First-principles data

compound	space group	system	experiment	method	remark	result
monoclinic MoSn₂S₅Se	Cm, #8	-	-	HSE06	-	computed lowest direct bandgap 0.371 eV
orthorhombic GaVS₄	Pnc2, #30	-	-	PBEsol	-	Θ_D (elastic) 407.7 K
rhombohedral Ga₄B₃N₇	R3, #146	-	-	MVS	-	hole conductivity effective mass (directional harmonic mean) 0.570 m_0
Mg2Zn3Se3Te2	Cm	-	-	PET-OMAD-S+D3(BJ) (machine-learned potential)	-	lowest ω_opt(Γ) (< 0 if imaginary) 39.82 cm⁻¹
hexagonal Ti₄NiGaN₂	P-6m2, #187	-	-	LDA	-	density of electronic states g(E) within roughly 0.2 eV on either side of the Fermi level 0.746 states/eV per atom
tetragonal Ti₅Mo₄Ni	P4/mmm, #123	-	-	PBEsol	-	volume per atom 15 Å3/atom
chalcopyrite ZnSiAs₂	I-42d, #122	+3.6% axial strain in the [001] direction	-	PBEsol	-	average electron effective mass 0.07 m_0
tetragonal GeS₂	P4₂/nmc, #137	under 2 GPa pressure	GeS2 (I-42d) at ambient pressure: volume = 22.88 Å³/atom (diffraction)	PBEsol+D3(BJ)	-	volume per atom 20 Å3/atom
tetragonal Pb₂SnTi₃O₉	P4/mmm, #123	under 4 GPa pressure	-	mBJ	-	computed band-gap energy 1.6 eV
tetragonal Al₂Te₃	I4₁md, #109	-	-	r2SCAN	-	average electron effective mass 0.40 m_0
hexagonal Mn₃N	P6₃22, #182	-0.8% (10-10) biaxial strain	-	HSE06	-	computed band-gap energy 0.0 eV
Al4PAs3	Amm2	-	-	PET-OMAD-S+D3(BJ) (machine-learned potential)	-	Θ_D (elastic) 389.1 K
tetragonal Cs₂NaVClF₅	I4mm, #107	-	-	HSE06	-	maximum local spin moment 1.869 μ_B
tetragonal Nd₂CuO₄	I4/mmm, #139	under 3 GPa pressure	Nd2CuO4 (I4/mmm) at ambient pressure: ordered moment = 1.3 μB (for Nd, 0.4 K, neutron diffraction)	r²SCAN-L	-	density of electronic states g(E) within roughly 0.2 eV on either side of the Fermi level 1.222 states/eV per atom; spin polarisation of the electronic states near the Fermi level 93.43 %; maximum local spin moment 2.726 μ_B
orthorhombic ordered FeCl₀.₅I₂.₅	Amm2, #38	-	-	LDA	-	density of electronic states g(E) within roughly 0.2 eV on either side of the Fermi level 0.964 states/eV per atom; spin polarisation of the electronic states near the Fermi level 29.46 %; maximum local spin moment 3.280 μ_B
monoclinic C₄H₇BrINTe₂	Cc, #9	-	-	PBEsol	-	volume per atom 16 Å3/atom
rhombohedral InF₃	R-3c, #167	-0.75% (0001) biaxial strain	-	PBEsol	-	static dielectric constant ε_0 6
monoclinic C₆HBr₂N₃O₆	C2, #5	-	-	PBE0	-	computed lowest direct bandgap 4.461 eV
monoclinic WNb₆	C2/m, #12	-	-	r2SCAN	-	crystallographic density D_x 9.980 g/cm^3; average nearest-neighbour interatomic distance 2.804 Å; lattice constant a 18.83 Å; b 4.621 Å; c-axis lattice parameter 2.850 Å; lattice parameter β (conventional cell) 95.85 °
RbLiPtF6	P312	-	-	AM05	without LO-TO splitting	highest phonon wavenumber at q = 0 (without LO–TO splitting) 576 cm⁻¹
monoclinic VNbCN	C2/m, #12	under 12 GPa pressure	-	r2SCAN	-	maximum first-shell bond length around niobium 2.186 Å; volume change -3.679 %
rhombohedral TlAgMnSnBr₆	R3, #146	-	-	DSH	-	maximum local spin moment 4.676 μ_B; median ħω of optical transitions 7.833 eV
trigonal ordered PtS₀.₄Se₀.₈Te₀.₈	P3m1, #156	-	-	r²SCAN+D3(BJ)	-	volume per atom 22 Å3/atom
orthorhombic In₂CrTeO₈	Cmmm, #65	-	-	PET-OMat-S (machine-learned potential)	-	modulus of rigidity (Hill average) 66.89 GPa; VRH Young's modulus 175.4 GPa; ν (Hill average) 0.311; polycrystalline P-wave velocity 6.337 km/s; transverse sound velocity v_t of the polycrystalline aggregate 3.316 km/s; Θ_D (elastic) 479.5 K